Formula, Symmetry, Theory, Remark, Calculated VBM–CBM gap [eV], measured
PbLa7GaAl7O24, "R3, No. 146", r2SCANh, -, 1.48, -
TbPt2Sn, P63/mmc, r²SCAN, 4f levels left out, 0.00, -
Ta2Nb2W3As2, I4/mmm, r²SCAN, -, 0.00, -
DyRuBeB, "P2_12_12_1, No. 19", r²SCAN, 4f levels left out, 0.00, -
Na4Al3Ge3O12(NO2), "P-4, No. 81", HSE, -, 4.96, -
IrTaO4, "P-42_1m, No. 113", r²SCAN, -, 1.57, -
Ga23Si2As12P11, "P3m1, No. 156", HSE, -, 0.80, -
Ca15Zn4BeO20, P1, r2SCANh, -, 4.51, -
RbSrCaNF2, "P3m1, No. 156", r²SCAN, -, 1.54, -
tungstia (WO3), "Ima2, No. 46", HSE, -, 3.08, WO3 (phase not stated): band gap 2.6 eV (direct)
Mn2AlO6, "Pbcn, No. 60", r²SCAN, -, 0.00, -
W3Cl2F14, "P-1, No. 2", DD-RSH-CAM with spin-orbit coupling, -, 3.55, -
Li4CdGe2Te2Se5, Cc, HSE, -, 2.51, -
antiperovskite Ca3SnO, "Pm-3m, No. 221", HSE, -, 0.38, -
LiSrAl2N3, "C2/m, No. 12", HSE, -, 4.20, -
ZrRe15O32, "C2, No. 5", HSE, -, 0.67, -
DyIn3O6, "I2_12_12_1, No. 24", r²SCAN, 4f levels left out, 2.20, -
La2BeGeO6, "Fm-3m, No. 225", HSEsol, -, 4.99, -
dicesium chromate (Cs2CrO4), "Pnma, No. 62", HSE, -, 4.66, -
Gd16MnSi7O40, "P1, No. 1", HSE, -, 2.89, -
NdRuGeF, "P4/nmm, No. 129", r²SCAN, 4f levels left out, 0.00, -
LiAl3ON3H, "C2/m, No. 12", HSE, -, 5.32, -
WMoS4, Pmma, HSE, -, 1.45, "WMoS4 (alloy, P63/mmc): band gap 1.4 eV (photoluminescence at ambient conditions)"
Bi2Se3, P-31c, HSE, -, 0.92, "Bi2Se3 (trigonal layered, R-3m): band gap 0.2 eV (optical measurement)"